Simulation summary

SevenNet-0 (machine-learned potential) predicts that orthorhombic NaCdSb (space group Pnma, orthorhombic) (+2.4% biaxial strain in the (100) plane) has an atomic volume of 28.5 A^3/atom. rev-vdW-DF2 predicts that orthorhombic Sn₂SSe (space group Pmn2₁, orthorhombic) has an atomic volume of 25.9 A^3/atom. DFT-PBE predicts that trigonal Al₄TiC₄ (space group P3̄m1, trigonal) has an atomic volume of 11.3 A^3/atom. DFT-PBEsol predicts that orthorhombic Ag₃Cu₃Sn₂ (space group Pmm2, orthorhombic) (-2% biaxial strain in the (001) plane) has an atomic volume of 16.0 A^3/atom. optB88-vdW predicts that rhombohedral CdCl₂ (cadmium(II) chloride) (space group R3̄m, rhombohedral) has an atomic volume of 25.1 A^3/atom. In the lab, it shows a volume of 24.94 Å³/atom (diffraction). DFT-PBEsol gives rammelsbergite (NiAs2) (space group Pnnm) (-1.6% biaxial strain in the (001) plane) an atomic volume of 15.7 A^3/atom. When unstrained NiAs2 (Pnnm) is measured, the volume is 16.29 Å³/atom (diffraction). optB88-vdW gives vacancy-ordered double perovskite cesium hexachlorostannate(IV) an atomic volume of 31.0 A^3/atom. As measured, it has a volume of 30.77 Å³/atom (diffraction). SevenNet-l3i5 (machine-learned potential) predicts that rhombohedral In₂Ga₂As₃Sb (space group R3m, rhombohedral) (+1.5% uniaxial strain along [0001]) has an atomic volume of 28.5 A^3/atom. rev-vdW-DF2 predicts that trigonal WMoTe₄ (space group P3̄m1, trigonal) (+1.6% biaxial strain in the (0001) plane) has an atomic volume of 26.0 A^3/atom. DFT-PBE gives monoclinic Mo₃W₅N₈ (space group C2/m, monoclinic) (remark: doubtful: the cells may differ in a second way, such as a distortion that only some of them made, so their differences needn't come from the stated change) an atomic volume of 10.2 A^3/atom. SevenNet-l3i5 (machine-learned potential) gives tetragonal ThPd₂Si₂ (space group I4/mmm, tetragonal) (+0.8% biaxial strain in the (001) plane) an atomic volume of 18.2 A^3/atom. PET-OMAD-S (machine-learned potential) gives tridymite-type aluminum orthophosphate (space group P6₃mc, hexagonal) (+2.4% biaxial strain in the (0001) plane) an atomic volume of 18.3 A^3/atom. When unstrained AlPO4 (P3121) is measured, the volume is 12.89 Å³/atom (diffraction).